SG4 predicts that LiSr2AsO (space group P4/mmm) has a G_Hill of 43.64 GPa, an isotropic Young's modulus in the Voigt–Reuss–Hill (VRH) scheme of 104.1 GPa, a c11 of 129.3 GPa, a c12 of 26.83 GPa, a c13 of 26.91 GPa and a c33 of 93.73 GPa.

HISS predicts that RbCdIrCl6 (space group P312) has a G_Hill of 8.19 GPa, an isotropic Young's modulus in the Voigt–Reuss–Hill (VRH) scheme of 21.47 GPa, a c11 of 41.95 GPa, a c12 of 20.61 GPa, a c13 of 11.10 GPa and a c33 of 19.29 GPa.

PET-OMat-S (machine-learned potential) predicts that Si3Ge2Sn (space group P3m1) has a G_Hill of 40.46 GPa, an isotropic Young's modulus in the Voigt–Reuss–Hill (VRH) scheme of 100.2 GPa, a c11 of 119.6 GPa, a c12 of 34.86 GPa, a c13 of 31.58 GPa and a c33 of 138.0 GPa.

rigid-ion Morse (force field) predicts that ordered Mg1.5Zn0.5SiO4 (space group R-3m) has a G_Hill of 100.5 GPa, an isotropic Young's modulus in the Voigt–Reuss–Hill (VRH) scheme of 255.4 GPa, a c11 of 323.4 GPa, a c12 of 121.6 GPa, a c13 of 110.6 GPa and a c33 of 337.5 GPa.

PET-OMat-S (machine-learned potential) gives RuRhGa2 (space group P4/mmm) a G_Hill of 83.65 GPa, an isotropic Young's modulus in the Voigt–Reuss–Hill (VRH) scheme of 218.7 GPa, a c11 of 298.2 GPa, a c12 of 136.8 GPa, a c13 of 133.2 GPa and a c33 of 301.2 GPa.

PET-OMat-S (machine-learned potential) predicts that MoCr7 (space group I4/mmm) has a G_Hill of 111.4 GPa, an isotropic Young's modulus in the Voigt–Reuss–Hill (VRH) scheme of 283.6 GPa, a c11 of 347.1 GPa, a c12 of 166.7 GPa, a c13 of 110.3 GPa and a c33 of 407.9 GPa.

PET-OMat-S (machine-learned potential) gives Na3LaAc2Te6 (space group C2/m) a G_Hill of 13.51 GPa, an isotropic Young's modulus in the Voigt–Reuss–Hill (VRH) scheme of 34.21 GPa, a maximum zone-centre vibrational frequency of the computational cell of 140.1 cm⁻¹, an alloy formation enthalpy from the R-3m parent compounds NaAcTe2 and NaLaTe2 of 1.560 meV per atom, a Poisson's ratio (Hill) of 0.266 and a polycrystalline P-wave velocity of 2.807 km s⁻¹.

PET-OMat-S+D3(BJ) (machine-learned potential) predicts that ordered Cs1.5K0.5LiP (space group Pm) has a G_Hill of 7.27 GPa, an isotropic Young's modulus in the Voigt–Reuss–Hill (VRH) scheme of 18.93 GPa, a Poisson's ratio (Hill) of 0.301, a polycrystalline P-wave velocity of 2.793 km s⁻¹, a transverse sound velocity vt of the polycrystalline aggregate of 1.490 km s⁻¹ and a Debye temperature from elastic constants of 155.2 K.

DFT (PBEsol) predicts that Li2O (space group Fm-3m) has a G_Hill of 71.20 GPa, an isotropic Young's modulus in the Voigt–Reuss–Hill (VRH) scheme of 166.3 GPa, a c11 of 209.5 GPa, a c12 of 20.36 GPa, a c44 of 58.82 GPa and a Poisson's ratio (Hill) of 0.168. Measurements on Li2O (Fm-3m) find a Young's modulus of 140 GPa (ceramic), a C11 of 202 GPa (300 K, inelastic neutron scattering), a C12 of 25 GPa and a C44 of 67 GPa.

MACE-MPA-0 (machine-learned potential) predicts that KCa2InBr6 (space group R3) has a G_Hill of 7.36 GPa, an isotropic Young's modulus in the Voigt–Reuss–Hill (VRH) scheme of 19.46 GPa, a c11 of 30.08 GPa, a c12 of 17.31 GPa, a c13 of 13.56 GPa and a c33 of 20.70 GPa.

DFT (PBEsol) predicts that Ga2AsSb (space group Pmm2) has a G_Hill of 35.42 GPa, an isotropic Young's modulus in the Voigt–Reuss–Hill (VRH) scheme of 88.49 GPa, a Poisson's ratio (Hill) of 0.249, an empirical Vickers hardness estimate of 5.348 GPa, a polycrystalline P-wave velocity of 4.405 km s⁻¹ and a transverse sound velocity vt of the polycrystalline aggregate of 2.546 km s⁻¹.

MACE-MPA-0 (machine-learned potential) gives NaCuHgSnS4 (space group I-4) a G_Hill of 14.34 GPa, an isotropic Young's modulus in the Voigt–Reuss–Hill (VRH) scheme of 38.83 GPa, a c11 of 57.41 GPa, a c12 of 41.07 GPa, a c13 of 37.62 GPa and a c33 of 51.87 GPa.

MACE-MPA-0 (machine-learned potential) predicts that LiIrAs2O6 (space group R3) (remark: doubtful: it relaxed to a cell whose proportions differ from the given one's by over 8%) has a G_Hill of 12.47 GPa, an isotropic Young's modulus in the Voigt–Reuss–Hill (VRH) scheme of 32.57 GPa, a c11 of 102.3 GPa, a c12 of 40.28 GPa, a c13 of 0.01 GPa and a c33 of 29.81 GPa.

PET-OMat-S (machine-learned potential) predicts that Rh2MgIn (space group P4/mmm) has a G_Hill of 68.72 GPa, an isotropic Young's modulus in the Voigt–Reuss–Hill (VRH) scheme of 175.1 GPa, a c11 of 201.2 GPa, a c12 of 95.35 GPa, a c13 of 90.77 GPa and a c33 of 206.3 GPa.

PET-OMat-S (machine-learned potential) gives Lu2MoO6 (space group I-42m) a G_Hill of 52.49 GPa, an isotropic Young's modulus in the Voigt–Reuss–Hill (VRH) scheme of 139.2 GPa, a c11 of 173.5 GPa, a c12 of 117.3 GPa, a c13 of 97.98 GPa and a c33 of 229.8 GPa.

PET-OMAD-S (machine-learned potential) gives CaAg3Ga2 (space group Cmmm) a G_Hill of 34.41 GPa, an isotropic Young's modulus in the Voigt–Reuss–Hill (VRH) scheme of 89.56 GPa, a Poisson's ratio (Hill) of 0.301, a polycrystalline P-wave velocity of 4.056 km s⁻¹, a transverse sound velocity vt of the polycrystalline aggregate of 2.163 km s⁻¹ and a Debye temperature from elastic constants of 269.9 K.